Simulation summary

With r²SCAN+rVV10, we obtain for NbSnSe4 in P-3m1 an electronic density of states near the Fermi level (within about 0.2 eV) of 0.367 states/eV per atom.

Calculations on InAlTe2 in R-3m with PW91 yield an electronic density of states near the Fermi level (within about 0.2 eV) of 0.179 states/eV per atom and an avg. Fermi velocity vF of 6.869 10⁵ m/s.

Calculations on MgCu2 in P6/mmm with PBE+D3(BJ) (remark: doubtful) yield an electronic density of states near the Fermi level (within about 0.2 eV) of 0.374 states/eV per atom and an avg. Fermi velocity vF of 9.005 10⁵ m/s.

With DFT (PBE), we obtain for Mo6IrAu in Pm-3 ((110)-plane biaxial strain: +1%) an electronic density of states near the Fermi level (within about 0.2 eV) of 1.078 states/eV per atom, an E(ε) − E(0) of 2.890 meV/atom and an average in-plane stress (tensile positive) of 2.990 GPa.

Calculations on a 2D sheet of FeI2 with PW91 yield an electronic density of states near the Fermi level (within about 0.2 eV) of 1.078 states/eV per atom, a DOS spin polarization near EF of -99.81 % and a largest atomic spin magnetic moment of 3.305 μB.

With DFT (PBEsol), we obtain for TiC in P63/mmc an electronic density of states near the Fermi level (within about 0.2 eV) of 0.126 states/eV per atom.

When TiAu (Pmma) is measured, the ordered moment is 0.15 μB (for Ti, at 2 K, by neutron diffraction, on a polycrystal). Calculations on B2 TiAu in Pm-3m with PW91 yield an electronic density of states near the Fermi level (within about 0.2 eV) of 1.101 states/eV per atom, an avg. Fermi velocity vF of 2.820 10⁵ m/s, a DOS spin polarization near EF of 27.26 %, a Voigt–Reuss–Hill shear modulus of 23.25 GPa and a largest atomic spin magnetic moment of 0.893 μB.

Calculations on HgMgSeTe in R3m with PBE+D3 yield an electronic density of states near the Fermi level (within about 0.2 eV) of 0.343 states/eV per atom and an avg. Fermi velocity vF of 4.382 10⁵ m/s.

Calculations on NbGe2Sb in R3m with PBE+SOC yield an electronic density of states near the Fermi level (within about 0.2 eV) of 0.547 states/eV per atom and an avg. Fermi velocity vF of 3.375 10⁵ m/s.

With DFT (r2SCAN), we obtain for FeCo3PtNi3 in P4mm an electronic density of states near the Fermi level (within about 0.2 eV) of 0.810 states/eV per atom, a DOS spin polarization near EF of -67.67 % and a largest atomic spin magnetic moment of 3.226 μB.

With DFT (PBE), we obtain for ZrMoC2 in R-3m (-1.2% uniaxial strain along [0001]) an electronic density of states near the Fermi level (within about 0.2 eV) of 0.338 states/eV per atom, an avg. Fermi velocity vF of 4.817 10⁵ m/s, an E(ε) − E(0) of 2.296 meV/atom and a uniaxial stress σ (positive in tension) of -5.216 GPa.

Calculations on Ca2BiTaO6 in P4/mmm with LAK yield an electronic density of states near the Fermi level (within about 0.2 eV) of 0.091 states/eV per atom.

With DFT (PBEsol), we obtain for Ni2AuBi in Fm-3m an electronic density of states near the Fermi level (within about 0.2 eV) of 0.546 states/eV per atom and an avg. Fermi velocity vF of 5.263 10⁵ m/s.

Calculations on Sr2Pd2In in C2/c with DFT (PBE) yield an electronic density of states near the Fermi level (within about 0.2 eV) of 0.431 states/eV per atom.

With DFT (PBE), we obtain for Hg2SSe in R-3m (keeping the Cd2SSe lattice) an electronic density of states near the Fermi level (within about 0.2 eV) of 0.459 states/eV per atom and an avg. Fermi velocity vF of 5.200 10⁵ m/s.

Calculations on TaWS4 in P-6m2 ((0001)-plane biaxial strain: -0.5%) with PBE+D3(BJ) yield an electronic density of states near the Fermi level (within about 0.2 eV) of 0.387 states/eV per atom.

With DFT (PBEsol), we obtain for TaNbCN in Pm an electronic density of states near the Fermi level (within about 0.2 eV) of 0.591 states/eV per atom.

Calculations on NbPtTe4 in P2/m (P = 4.5 GPa) with r²SCAN+D3(BJ) yield an electronic density of states near the Fermi level (within about 0.2 eV) of 0.602 states/eV per atom.

Calculations on HfNb2N3 in P-3m1 with LAK yield an electronic density of states near the Fermi level (within about 0.2 eV) of 0.417 states/eV per atom.

With revPBE, we obtain for MoCoSi in F-43m ((001)-plane biaxial strain: -3%) an electronic density of states near the Fermi level (within about 0.2 eV) of 1.226 states/eV per atom, an avg. Fermi velocity vF of 1.956 10⁵ m/s, a DOS spin polarization near EF of 43.22 % and a largest atomic spin magnetic moment of 0.307 μB.

Calculations on TaRu3 in Pm-3m (ε_[110] = +1.5%, uniaxial) with LAK yield an electronic density of states near the Fermi level (within about 0.2 eV) of 1.116 states/eV per atom and an avg. Fermi velocity vF of 4.748 10⁵ m/s.

Calculations on Pb4C3Ge in P-4m2 (at 2 GPa) with DFT (PBE) (remark: doubtful) yield an electronic density of states near the Fermi level (within about 0.2 eV) of 0.160 states/eV per atom.

With DFT (LDA), we obtain for Sr2NbPbO6 in P4/mmm an electronic density of states near the Fermi level (within about 0.2 eV) of 0.087 states/eV per atom.

As measured, FePd3 (Pm-3m) has an ordered moment of 3.1 μB (ordered, for Fe). With DFT (LDA), we obtain for L12 FePd3 an electronic density of states near the Fermi level (within about 0.2 eV) of 0.972 states/eV per atom, an avg. Fermi velocity vF of 2.860 10⁵ m/s, a DOS spin polarization near EF of -48.86 % and a largest atomic spin magnetic moment of 3.164 μB.

Calculations on B2 RuZr in Pm-3m with WC yield an electronic density of states near the Fermi level (within about 0.2 eV) of 0.311 states/eV per atom and an avg. Fermi velocity vF of 6.892 10⁵ m/s.

With DFT (LDA), we obtain for HfNbC2 in P4/mmm an electronic density of states near the Fermi level (within about 0.2 eV) of 0.300 states/eV per atom and an avg. Fermi velocity vF of 7.017 10⁵ m/s.

Calculations on Li2InSb in P4/mmm (+2.4% biaxial strain in the (001) plane, other dimensions held) with revPBE (remark: doubtful) yield an electronic density of states near the Fermi level (within about 0.2 eV) of 0.303 states/eV per atom and an avg. Fermi velocity vF of 9.525 10⁵ m/s.

Calculations on Ca2FeNbO6 in Pmm2 with WC yield an electronic density of states near the Fermi level (within about 0.2 eV) of 0.241 states/eV per atom, a DOS spin polarization near EF of -48.36 % and a largest atomic spin magnetic moment of 3.192 μB.

With SCAN, we obtain for Ta2NbWC4 in P-6m2 ((0001) plane strained biaxially by -3%, remaining dimensions unchanged) an electronic density of states near the Fermi level (within about 0.2 eV) of 0.573 states/eV per atom.

Calculations on WMo3N4 in P-3m1 with rSCAN yield an electronic density of states near the Fermi level (within about 0.2 eV) of 0.348 states/eV per atom.

With DFT (PBE), we obtain for Fe2Ni4GeSi in P4/mmm an electronic density of states near the Fermi level (within about 0.2 eV) of 1.084 states/eV per atom, a DOS spin polarization near EF of -54.58 % and a largest atomic spin magnetic moment of 2.356 μB.

Calculations on In4NAs3 in R3m with LAK yield an electronic density of states near the Fermi level (within about 0.2 eV) of 0.077 states/eV per atom.